Calculated properties

## Ba2CoTaO6 (I4/mmm)
r²SCAN results
V/N: 13.3 Å³ per atom

## TlPaF<sub>6</sub> (P4<sub>2</sub>/m)
r²SCAN results
E<sub>f</sub>: -3.58 eV atom⁻¹

## CaTcO3 (Pnma)
HSE06 results
theoretical smallest direct band-gap energy E<sub>g</sub>,dir: 2.64 eV
ρ<sub>calc</sub>: 5.36 g/cm^3

## NaSmTiO4 (P4/nmm)
r²SCAN results
ρ<sub>calc</sub>: 5.35 g/cm^3
energy relative to competing phases: 8 meV per atom

## K<sub>3</sub>Mn<sub>2</sub>Sn<sub>2</sub> (P6/mmm)
r²SCAN results
remark: the magnetic order is undecided
maximum atomic magnetic moment μ<sub>max</sub>: 4.30 μB
magnetisation μ<sub>0M</sub>: 0.00 T
abs(P(E<sub>F</sub>)): 1 %
energetic preference for ferromagnetism over the lowest-lying alternative ordering: -1 meV per magnetic atom

## Pd2TiIn (Fm-3m)
PBEsol+DMFT at 600 K with a fixed double counting results
magnetic-ion character at the poorer band edge in DMFT, set to 0 if gapless or if a wide band determines the gap: 0.0 %

## Ti<sub>2</sub>GeO<sub>6</sub> (C2)
HSE06 results
theoretical smallest direct band-gap energy E<sub>g</sub>,dir: 5.11 eV
ρ<sub>calc</sub>: 3.27 g/cm^3

## ThAu<sub>2</sub>Al<sub>2</sub> (P4/nmm)
r²SCAN results
modulus of elasticity in shear: 54 GPa
E-modulus: 143 GPa

## Cs2AuSn2 (I-4)
r²SCAN results
E<sub>f</sub>: -0.35 eV atom⁻¹

## Nb<sub>4</sub>Au (Fmmm)
r²SCAN results
theoretical E<sub>g</sub>: 0.00 eV

## AgBi<sub>3</sub>S<sub>5</sub> (C2/m)
PBE results
V/N: 25.7 Å³ per atom
experiment: volume = 24.46 Å³/atom (diffraction)

## chromic fluoride (CrF<sub>3</sub>) (R-3)
r²SCAN+U results
E<sub>f</sub>: -2.95 eV atom⁻¹
experiment: CrF3 (hexagonal, R-3c): formation enthalpy = -3.0031 eV/atom (298 K)

## bismuth orthotantalate (BiTaO<sub>4</sub>) (C2/c)
HSE06 results
theoretical smallest direct band-gap energy E<sub>g</sub>,dir: 4.18 eV
experiment: BiTaO4 (P-1): band gap = 2.77 eV (powder, UV-visible diffuse reflectance)

## Li4Rh2PbGe (I-42d)
PBE results
ρ<sub>calc</sub>: 7.17 g/cm^3
energy relative to competing phases: 79 meV per atom
crystal binding energy relative to isolated atoms: 3.48 eV atom⁻¹
electronic DOS g(E<sub>F</sub>): 0.45 per eV per atom

## LaAuSn (F-43m)
r²SCAN+rVV10 results
ρ<sub>calc</sub>: 9.06 g/cm^3
energy relative to competing phases: 18 meV per atom
crystal binding energy relative to isolated atoms: 4.78 eV atom⁻¹

## zirconium(IV) molybdate (ZrMo<sub>2</sub>O<sub>8</sub>) (P2<sub>1</sub>3)
r²SCAN+U results
ρ<sub>calc</sub>: 3.51 g/cm^3
energy relative to competing phases: 11 meV per atom
experiment: ZrMo2O8 (monoclinic, C2/c): density = 4.771 g/cm³ (powder, X-ray density, X-ray diffraction)